Computed values

At the rev-vdW-DF2 level, NH3F (R-3m, no. 166) shows a computed least direct gap of 6.55 eV.
According to HSE06, RhAlO3 (R-3, no. 148) has a computed least direct gap of 3.49 eV.
According to HSE06, Bi2Si2O7 (C2/m, no. 12) has a computed least direct gap of 3.56 eV, a density of 6.35 g/cm³ and an energy above competing phases of 60 meV/atom.
At the PBEsol level, RbSbClF5 (Cmcm, no. 63) shows a computed least direct gap of 3.83 eV.
At the HSE06 level, BaK2Cl4 (I4/mmm, no. 139) shows a computed least direct gap of 6.56 eV.
At the r2SCAN+rVV10 level, RbLuSn2O6 (C2/m) shows a computed least direct gap of 2.92 eV.
According to HSE06, U2Rb2O7 (C2/m, no. 12) has a computed least direct gap of 3.50 eV.
According to HSE06, BeKAs (C2/m, no. 12) has a computed least direct gap of 2.18 eV, a density of 2.76 g/cm³ and an energy above competing phases of -92 meV/atom.
According to HSE06, HgBi2S4 (Fd-3m, no. 227) has a computed least direct gap of 1.35 eV. Measurements on HgBi2S4 (C2/m) find a band gap of 1.41 eV (powder, diffuse reflectance).
According to HSE06, I2O5 (C2, no. 5) has a computed least direct gap of 4.24 eV.
At the HSE06 level, PbCl4 (C2/c, no. 15) shows a computed least direct gap of 2.94 eV.
At the r2SCAN level, Ba2LaInO5 (Pna21) shows a computed least direct gap of 3.18 eV.
According to HSE06, Sn2SiF8 (C2, no. 5) has a computed least direct gap of 6.09 eV.
According to HSE06, Ta2BaRb2O7 (I4/mmm, no. 139) has a computed least direct gap of 3.94 eV and a computed band gap with spin-orbit coupling of 3.58 eV.
At the HSE06 level, Rb2Ga2Sb2O7 (P-3m1) shows a computed least direct gap of 4.75 eV.
According to HSE06, CdSiAs2 (P-4m2, no. 115) has a computed least direct gap of 0.31 eV. Experiment gives CdSiAs2 (I-42d) a band gap of 1.6 eV.
According to r2SCAN, MgK2Cl4 (P2_1, no. 4) has a computed least direct gap of 5.87 eV.
At the HSE06 level, GeH3Cl (Cmc2_1, no. 36) shows a computed least direct gap of 6.16 eV.
At the HSE06 level, BiAgS2 (R-3m, no. 166) shows a computed least direct gap of 1.84 eV.
According to HSE06, VSbO4 (I41/a) has a computed least direct gap of 2.31 eV.
According to HSE06, GaCsO2 (Pbca, no. 61) has a computed least direct gap of 4.99 eV.
According to HSE06, AlSI (Pca2_1, no. 29) has a computed least direct gap of 4.18 eV.
At the HSE06 level, Ti5Cs2O11 (C2/m, no. 12) shows a computed least direct gap of 4.48 eV.
At the HSE06 level, Cs2S (P-3m1, no. 164) shows a computed least direct gap of 3.22 eV.